First-principles data

We ran PBE on zinc-blende FeO (remark: not the ground state) and found that its electronic density of states near the Fermi level (within about 0.2 eV) is 0.930 states/eV per atom, its mean carrier speed at the Fermi energy is 1.697 10⁵ m/s, its spin polarisation near the Fermi level is -97.31 % and its largest local magnetic moment (spin contribution) is 3.722 Bohr magnetons. As measured, FeO (Fm-3m) has an ordered moment of 4.03 μB (for Fe, for the composition Fe₀.₉₉O, at 8 K, by neutron diffraction, on a powder).
When triclinic NaMnO2 [P-1] (+1% uniaxial strain parallel to [001]) is calculated with r²SCAN, the net magnetic moment μ is 0.0 Bohr magnetons per atom.
We ran PBE on MnFeGe4 [I422] (-2% biaxial strain in the (100) plane) and found that its electronic density of states near the Fermi level (within about 0.2 eV) is 0.486 states/eV per atom, its spin polarisation near the Fermi level is -24.71 % and its largest local magnetic moment (spin contribution) is 1.514 Bohr magnetons.
When trigonal Cu2InAlS4 [P-3m1] is calculated with r²SCAN, the formation enthalpy is -0.7 eV atom⁻¹.
We ran LDA on monoclinic Ga6P2As3Sb [Cm] (strained +4.5% in shear between [100] and [010]) (remark: doubtful: the gap is so narrow that the bands may be crossed or inverted) and found that its computed minimum direct band gap is 0.105 eV.
When MoHfS4 [Cmmm] is calculated with PBE, the V/N is 21 Å^3/atom.
When Ge11Si [Cm] (+1% biaxial strain in the (010) plane) is calculated with Tersoff (force field), the strain energy Es is 2.509 meV/atom and the mean biaxial stress (tension positive) is 1.742 GPa.
We ran PBE+rVV10L on trigonal NiPtS2 [P-3m1] and found that its electronic density of states near the Fermi level (within about 0.2 eV) is 0.560 states/eV per atom and its mean carrier speed at the Fermi energy is 3.400 10⁵ m/s.
We ran WC on tetragonal SrCaF4 [P4/mmm] and found that its V/N is 15 Å^3/atom.
When YBa2Cu3O7 [Pmmm] is calculated with LDA+U (remark: doubtful), the electronic density of states near the Fermi level (within about 0.4 eV) is 0.280 states/eV per atom.
When trigonal CrMo5N6 [P-3m1] is calculated with PET-OMat-S (machine-learned potential), the C44 is 263.4 GPa.
When monoclinic PtNi3Ge4 [Pm] is calculated with PET-OMat-S (machine-learned potential), the formation enthalpy is -0.3 eV atom⁻¹.
When monoclinic SnSiGe2 [Cm] (under biaxial strain of -1% in the (001) plane) is calculated with r²SCAN, the distance from Si to its farthest first-shell neighbor is 2.440 Å and the out-of-plane strain normal to (001) is 0.606 %.
When half-Heusler TiPdSn is calculated with PBEsol, the bulk modulus is 134 GPa.
We ran LDA on zinc-blende SiGe [F-43m] and found that its G_VRH is 59.43 GPa, its VRH Young's modulus is 144.5 GPa, its C11 is 143.7 GPa, its C12 is 55.20 GPa and its C44 is 72.41 GPa.
We ran SevenNet-0 (machine-learned potential) on monoclinic MnVAs2Br2 [Pm] (remark: doubtful: it relaxed to a cell whose proportions differ from the given one's by over 8%) and found that its V/N is 20 Å^3/atom.
We ran PBE on LiErSe2 [R-3m] (-1.2% biaxial strain in the (0001) plane) (remark: doubtful) and found that its electronic density of states near the Fermi level (within about 0.2 eV) is 0.838 states/eV per atom and its spin polarisation near the Fermi level is -71.86 %.
When trigonal CaZn2P2 [P-3m1] (under biaxial strain of -1.5% in the (10-10) plane) is calculated with PBEsol, the V/N is 18 Å^3/atom. In the lab, unstrained CaZn2P2 (P-3m1) shows a volume of 19.31 Å³/atom (diffraction).
We ran LDA on cubic NaF [F-43m] and found that its formation enthalpy is -2.7 eV atom⁻¹. As measured, NaF (villiaumite, Fm-3m) has a formation enthalpy of -576.6 kJ/mol, or -2.988 eV/atom.
We ran PBE on orthorhombic TiVO4 [Cmmm] and found that its computed band-gap energy is 0.0 eV.
We ran r2SCANh on tetragonal Pb2ZrTiO6 [P4mm] (ordered P4mm structure with 67% unlike-atom pairs) (remark: doubtful: it includes the strain energy of another functional's geometry) and found that its relative energy vs. I4mm ordering is -13.44 meV/atom.
We ran LDA on Mn6IrNi [P4/mmm] and found that its net magnetic moment μ is 0.0 Bohr magnetons per atom.
We ran GFN1-xTB (tight binding) on rutile (TiO2) (+1.5% uniaxial strain parallel to [001]) and found that its V/N is 9 Å^3/atom. In the lab, unstrained TiO2 (P42/mnm) shows a volume of 10.38 Å³/atom (diffraction).
We ran PBE on monoclinic SiSn [Cm] (+0.75% uniaxial strain parallel to [010]) and found that its V/N is 28 Å^3/atom.
When rhombohedral Ga2Se2Te [R3m] is calculated with PBE+D3(BJ), the electronic density of states near the Fermi level (within about 0.2 eV) is 0.290 states/eV per atom.
We ran PET-OMat-S (machine-learned potential) on GaAlSb2 [P3m1] (-3% biaxial strain in the (11-20) plane) (remark: without LO-TO splitting) and found that its maximum zone-center phonon frequency (no LO-TO splitting) is 322 cm⁻¹.
When rhombohedral YHfC2 [R-3m] is calculated with r2SCAN+SOC, the V/N is 14 Å^3/atom.
When TiSiO4 [P-421m] (on the lattice of GeSiO4) is calculated with r2SCAN+D3(BJ)-ATM, the C33 is 726.0 GPa and the C44 is 188.0 GPa.
When hexagonal ZnSiN2 [P-6m2] is calculated with r2SCAN+D3(BJ), the electronic density of states near the Fermi level (within about 0.2 eV) is 0.254 states/eV per atom and the mean carrier speed at the Fermi energy is 5.217 10⁵ m/s.
When GeSiO4 [C2] (+1.5% biaxial strain in the (001) plane) is calculated with PBE, the computed minimum direct band gap is 4.148 eV.
We ran HSE06@PBE on cubic Rb2ZrCl6 [Fm-3m] (constrained to the Cs2ZrCl6 lattice) and found that its computed band-gap energy is 5.4 eV.
When rhombohedral Cs4BiNbBr12 [R-3m] is calculated with PBE (remark: without LO-TO splitting), the maximum zone-center phonon frequency (no LO-TO splitting) is 247 cm⁻¹.